Simulation summary

- GeSi₂N₄ (space group P2₁/m), -0.8% biaxial strain in the (001) plane: mBJ calculated minimum direct energy gap 4.928 eV
- BiCs₃ (space group Fm-3m): HSE06 calculated minimum direct energy gap 1.432 eV
- beta-cristobalite SiO₂ (space group I-42d): GW (G0W0 from PBE) calculated minimum direct energy gap 8.745 eV; vs lab value: SiO2 (P42/mnm): optical gap = 8.75 eV (single crystal, 290 K, optical absorption threshold)
- MgCdBaTeO₆ (space group F-43m): PBEsol calculated minimum direct energy gap 0.180 eV
- MgCdSnGeO6 (space group R3), +2% uniaxial strain along [1-100]: HSE06@PBE calculated minimum direct energy gap 3.147 eV
- SnSi₄Ge₅ (space group I-4m2), +1% uniaxial strain along [110]: TPSS calculated minimum direct energy gap 0.178 eV
- ScCl₃, sheet: PW91 calculated minimum direct energy gap 3.930 eV
- wurtzite ZnS (space group P63mc): PBE0@PBE calculated minimum direct energy gap 3.955 eV; vs lab value: band gap = 3.91 eV (2H, 2 K, gap at Gamma)
- VAlO₄ (space group P6₃mc): HSE03 calculated minimum direct energy gap 4.490 eV
- CdI2-type MgCl₂, +1.5% biaxial strain in the (0001) plane: rVV10 calculated minimum direct energy gap 4.887 eV; vs lab value: unstrained MgCl2 (R-3m): band gap = 9.2 eV
- NaSbF₆ (space group Fm-3m): PBE0@PBE calculated minimum direct energy gap 8.329 eV
- InS, sheet, +2.4% uniaxial strain along a shortest lattice vector: r2SCAN calculated minimum direct energy gap 2.302 eV